Simulation summary

formula	symmetry	case	lab value	functional	remark	volume [Å³ per atom]
In<sub>2</sub>AlAs<sub>3</sub> (indium aluminum arsenide)	P3m1, No. 156	-	-	PBE+D3(BJ)	-	26.7
rock-salt tin monoselenide	-	-	volume = 27.27 Å³/atom (diffraction)	TPSS	-	27.5
V<sub>2</sub>S<sub>5</sub> (vanadium pentasulfide)	I4/mmm, No. 139	-	-	PBEsol	-	28.3
IrMn	P4/mmm	+3% uniaxial strain along [110]	unstrained IrMn (P4/mmm): volume = 13.53 Å³/atom (diffraction)	MACE-MPA-0 (machine-learned potential)	doubtful: it relaxed to a cell whose proportions differ from the given one's by over 8%	13.9
1T-SnSSe	-	-0.8% biaxial strain in the (0001) plane	-	PBE+D3(BJ)	-	23.8
delta-tungsten mononitride	P-6m2, No. 187	+3.6% uniaxial strain along [1-100]	unstrained WN (P-6m2): volume = 10.23 Å³/atom (diffraction)	LDA	-	10.1
HfPtTe<sub>4</sub> (hafnium platinum telluride)	P2/m, No. 10	-	-	vdW-DF-C09	-	27.8
NiCu intermetallic	Pm-3m, No. 221	-	-	PBEsol	-	10.8
PbTa<sub>2</sub>O<sub>6</sub> (lead metatantalate)	Pnma, No. 62	+0.8% uniaxial strain along [001]	-	PBEsol	-	13.4
Mo<sub>3</sub>TaS<sub>8</sub> (molybdenum tantalum sulfide)	P-6m2, No. 187	-	-	rev-vdW-DF2	-	18.2
Pb3Ti2SiO9	P4/mmm	at 5 GPa	-	PET-OMat-S (machine-learned potential)	-	11.6
ordered Ge<sub>0.25</sub>Si<sub>0.75</sub>O<sub>2</sub>	P-4, No. 81	+1.6% biaxial strain in the (001) plane	-	rigid-ion Morse (force field)	doubtful	18.1
CdI2-type hafnium diselenide	-	-0.5% biaxial strain in the (0001) plane	-	CHGNet 0.3.0+D3(BJ) (machine-learned potential)	-	23.8
rock-salt ZrN	Fm-3m	-	volume = 11.99 Å³/atom (diffraction)	PBE+SOC	-	12.2
Nd<sub>2</sub>O<sub>2</sub>Te (neodymium oxytelluride)	P-3m1, No. 164	-	Nd2O2Te (I4/mmm): volume = 20.75 Å³/atom (diffraction)	r2SCAN+D3(BJ)	-	20.7
ordered Si<sub>0.5</sub>Sn<sub>0.5</sub>	R3m, No. 160	-	-	PET-OMat-S (machine-learned potential)	-	28.0
KAlRu<sub>2</sub>O<sub>6</sub> (potassium aluminum ruthenium oxide)	Imm2, No. 44	+1% biaxial strain in the (001) plane	-	PBEsol	-	10.8
Cu<sub>3</sub>S<sub>2</sub>Se	P-6m2, No. 187	+1.2% uniaxial strain along [0001]	-	SevenNet-l3i5 (machine-learned potential)	-	18.2
PbCd<sub>3</sub>Se<sub>4</sub> (lead cadmium selenide)	R3m, No. 160	-	-	PBEsol	-	30.5
AgCuS	Cmcm	+0.75% biaxial strain in the (100) plane	unstrained AgCuS (Cmcm): volume = 18.00 Å³/atom (diffraction)	PET-MAD-S 1.6 (machine-learned potential)	-	18.2
ordered Ge<sub>0.75</sub>Si<sub>0.25</sub>O<sub>2</sub>	C2, No. 5	+0.8% biaxial strain in the (010) plane	-	PET-MAD-S 1.6+D3(BJ) (machine-learned potential)	-	14.2
lithium titanium molybdenum oxide Li2TiMoO6	R3, rhombohedral	+3% biaxial strain in the (11-20) plane	-	PET-OMAD-S+D3(BJ) (machine-learned potential)	-	10.1
CuAlCr<sub>4</sub>S<sub>8</sub> (copper aluminum chromium sulfide)	F-43m, No. 216	at 8 GPa	-	PET-OMat-S (machine-learned potential)	-	16.3
AgScBi2O7	I-4m2	at 2.5 GPa	-	PBEsol	-	14.7